bcc V by DFT-PBEsol -> volume 12.9 Å³/atom; vs experimental value: volume 13.88 Å³/atom (diffraction)
KLiTe [P4/nmm], at 4 GPa by PET-OMat-S (machine-learned potential) -> volume 26.2 Å³/atom; vs experimental value: KLiTe (P4/nmm) at ambient pressure: volume 30.12 Å³/atom (diffraction)
zincblende BP, under 20 GPa by DFT-PBE -> volume 10.8 Å³/atom; vs experimental value: BP (F-43m) at ambient pressure: volume 11.77 Å³/atom (diffraction)
GaAl2As3 [P3m1] by DFT-r2SCAN -> volume 22.9 Å³/atom
magnesium oxide MgO by DFT-PBE -> volume 9.8 Å³/atom; vs experimental value: volume 9.31 Å³/atom (296 K, diffraction)
tin lead telluride Sn3PbTe4 [#221] by WC -> volume 32.1 Å³/atom
NaInSe2 [R-3m], at 2 GPa by PBE+D3 -> volume 22.9 Å³/atom; vs experimental value: NaInSe2 (R-3m) at ambient pressure: volume 23.79 Å³/atom (diffraction)
indium phosphide InP by SCAN -> volume 25.5 Å³/atom; vs experimental value: volume 25.27 Å³/atom (diffraction)
Be1 Se1 Te1 Zn1 [#160], uniaxially strained by +1% along [0001] by DFT-PBEsol -> volume 22.3 Å³/atom
Ca2 I1 P1 [#166], under 8 GPa by optB88-vdW -> volume 25.1 Å³/atom; vs experimental value: Ca2 I1 P1 (R-3m) at ambient pressure: volume 29.75 Å³/atom (diffraction)
C1 Hf1 N1 Ti1 [#123] by DFT-PBE -> volume 11.0 Å³/atom
2H-AgCoO2 [P63/mmc] by PET-OMat-S (machine-learned potential) -> volume 11.2 Å³/atom
zinc-blende CdTe [F-43m] by PET-OMAD-S (machine-learned potential) -> volume 34.3 Å³/atom; vs experimental value: volume 34.01 Å³/atom (diffraction)
hafnium titanium carbide HfTiC [#160] by DFT-r2SCAN -> volume 14.7 Å³/atom
wurtzite ZnS [P63mc], -0.75% biaxial strain in the (0001) plane by DFT (LDA) -> volume 18.5 Å³/atom; vs experimental value: unstrained ZnS (P63mc): volume 19.81 Å³/atom (diffraction)
K2S [Fm-3m], at 6 GPa by PBE+D3 -> volume 27.7 Å³/atom; vs experimental value: K2S (Fm-3m) at ambient pressure: volume 33.65 Å³/atom (diffraction)